Calculations on Na$_{2}$TlCeSe$_{4}$ (P2/m, #10) with r2SCAN+rVV10 yield a μ_Ce of 0.74 μ_B.

With r2SCAN shifted to the HSE06 gap, we obtain for ordered RbHg$_{0.5}$Cd$_{0.5}$F$_{3}$ (Fm-3m, #225) an E$_{onset}$ (direct absorption, α = 10/μm) of 5.95 eV, an optical absorption coefficient for vertical transitions at a wavelength of 589 nm of 0.00 per μm and an ideal PCE at 0.5 μm absorber thickness (direct transitions only) of 0.0 %.

With r2SCAN+rVV10 shifted to the HSE06 gap, we obtain for ordered SnSe$_{0.5}$S$_{1.5}$ (Pm, #6) a refractive index at 589 nm nearly normal to the bc plane of 2.99, a n(589 nm) at 6° from c of 3.06 and a refractive index along the b axis at 589 nm of 3.08.

With r²SCAN, we obtain for TaNb3Mn4 (P4/mmm) a calculated E$_{g}$ of 0.00 eV.

With r²SCAN, we obtain for NiAs-type PtSb an ε$_{1}$ at 633 nm of -15 and an ε″(633 nm) of 18.

Calculations on Ca$_{2}$NiAl$_{4}$Sn$_{2}$ (I4/mmm, #139) with r²SCAN (remark: metallic, and in good metals electrons carry most of the heat) yield a K/μ of 1.57, a speed of longitudinal sound waves of 5.28 km/s, a transverse elastic wave velocity v$_{t}$ of 3.10 km/s, an average acoustic velocity of 3.43 km/s, a Debye temperature of 370 K and a theoretical minimum κ$_{L}$ of 0.84 W/m·K.

Calculations on Y$_{3}$Rh$_{9}$Sn$_{3}$Ge$_{2}$ (P-62m, #189) with r²SCAN yield an Im ε$_{inter}$ at ħω = 3 eV of 13 and an Im ε$_{inter}$ at ħω = 5 eV of 11.

Measurements on Cu2O (Pn-3m) find an electronic permittivity of 6.46. Measurements on Cu2O (cuprite, Pn-3m) find a refractive index of 2.848 (single crystal, at 589 nm). Calculations on Cu2O (Fd-3m) with r2SCAN shifted to the HSE06 gap yield a long-wavelength limit of the optical refractive index n$_{∞}$ of 1.76, an ε$_{inf}$ of 3.09, a real part of the complex refractive index at 589 nm of 1.82, an E$_{onset}$ (direct absorption, α = 1/μm) of 4.36 eV, a calculated E$_{onset}$ − E$_{g}$ of 1.71 eV and an E$_{onset}$ (direct absorption, α = 10/μm) of 4.89 eV.